When ZnGaSbTe (Pmn21) is calculated with r²SCAN+rVV10, the volume is 28 Å³ per atom.
We ran r2SCAN on KBeVO4 (I-4) and found that its magnetic moment per atom is 0.0 Bohr magnetons per atom.
We ran r2SCAN on beryllium tungstate(10-10) (P3121) (remark: perhaps lowered by a distortion) and found that its surface energy γ is 0.6 J m-2.
We ran a learned potential (on structures that it relaxed and DFT didn't) on SrBe3O4 (P6322) (ion: Cu, by: interstitial, directions: 1) and found that its ML-potential diffusion barrier for interstitial copper along the most favourable path is 1.34 eV.
We ran HSE06 on AgGaP2S6 (P21) and found that its calculated Eg (direct) is 2.31 eV.
We ran r²SCAN+rVV10 on pyrite-type rhodium diselenide (Pa-3) and found that its shear modulus is 58 GPa and its Young's modulus E is 151 GPa.
When Ba2Os2Cu4As3P2 (I4/mmm) is calculated with r2SCAN, the heat of formation is -0.5 eV atom⁻¹.
We ran PBE0 on boric oxide (Pbcn) and found that its magnetic moment per atom is 0.0 Bohr magnetons per atom.
When the (021) surface of CaV3O4 (Cmmm) (on: cation) is calculated with r²SCAN+U, the energy of adsorption of CO at a metal or metalloid ion site is -1.29 eV, the energy of adsorption of H2O at a metal or metalloid ion site is -0.80 eV and the adsorption energy difference (CO minus H2O) at a metal or metalloid cation site is -0.49 eV.
When Ba4Cd4Ge19 (I-43m) is calculated with r2SCAN, the volume is 25 Å³ per atom.
When Te20O41 (P1) is calculated with B3LYP, the calculated Eg is 4.6 eV.
We ran r²SCAN+rVV10 on KNaMgSnSe4 (P-42c) and found that its ρ is 4.17 g/cm3, its energy relative to competing phases is 25 meV per atom and its cohesive energy Ec is 3.38 eV atom⁻¹.
We ran the study of a defect (r²SCAN, against HSE06's band edges) on an arsenic substitutional on selenium in chalcopyrite CuBSe2 (I-42d) and found that its defect formation energy at mid-gap under the most favorable growth conditions is 0.37 eV.
When Sr3Lu4O9 (R32) is calculated with r2SCAN, the shear modulus is 57 GPa and the Young's modulus E is 150 GPa.
When NdTiO3Cl (C2/m) is calculated with HSE06, the heat of formation is -3.2 eV atom⁻¹.
We ran r²SCAN+rVV10 on barium orthotellurate (R-3) and found that its ρ is 5.70 g/cm3, its energy relative to competing phases is 103 meV per atom and its cohesive energy Ec is 5.10 eV atom⁻¹.
We ran r2SCAN on Pd3Se(001) (Cmcm) (remark: on (001), next to Pd) and found that its r2SCAN dissociative adsorption energy of CH4 (adjacent fragments) is 0.56 eV.
We ran r2SCAN on YCuS2 (Pnma) and found that its volume is 21 Å³ per atom. In experiments on it, the volume is 21.06 Å³/atom (diffraction).
We ran r2SCAN on Zr2Ta2C3 (C2/m) and found that its volume is 14 Å³ per atom.
When Cd3Al7B12 (P-6m2) is calculated with r2SCAN, the ρ is 4.62 g/cm3, the energy relative to competing phases is 48 meV per atom, the cohesive energy Ec is 4.67 eV atom⁻¹ and the D(EF) is 0.16 per eV per atom.
We ran r2SCAN on MoRhB4 (Pmma) and found that its magnetic moment per atom is 0.0 Bohr magnetons per atom.
When La3BiO6 (R-3) is calculated with HSEsol, the magnetic moment per atom is 0.0 Bohr magnetons per atom.
We ran r²SCAN+rVV10 on thallium(I) metaborate(110) (P41) (remark: perhaps lowered by a distortion) and found that its surface energy γ is 0.4 J m-2.
When CuHf3V8O24 (P-1) is calculated with HSE06, the heat of formation is -2.7 eV atom⁻¹.
When W2As3S4 (P312) is calculated with r²SCAN+rVV10, the heat of formation is -0.6 eV atom⁻¹.
We ran HSE06 on Li5GaAs2S (I-4m2) and found that its calculated Eg (direct) is 1.78 eV.
We ran r²SCAN+rVV10 on tricalcium tellurate (Ia-3) (spin-unpolarized) and found that its calculated Eg (direct) is 2.32 eV.
We ran r2SCAN on La3GaHf5Se3S10 (C2/m) and found that its heat of formation is -1.9 eV atom⁻¹.
We ran B3LYP on Sr15CaCu32O32 (C2) and found that its calculated Eg is 3.7 eV.
We ran HSE06 on Ba2YO3F (P4/nmm) and found that its calculated Eg (direct) is 4.94 eV and its calculated energy gap including spin-orbit interaction is 4.90 eV.
We ran DD-r²SCANH with spin-orbit coupling on Lu2HfO4Se (R-3m) and found that its DD-r²SCANH Eg(min. direct) − Eg(fundamental) is 0.00 eV.
We ran r²SCAN+U ΔSCF, scaled to measurement on Ba3CaMgSi2N6 (Fdd2) and found that its estimated energy of the first Ce³⁺ 4f–5d absorption band is 2.31 eV.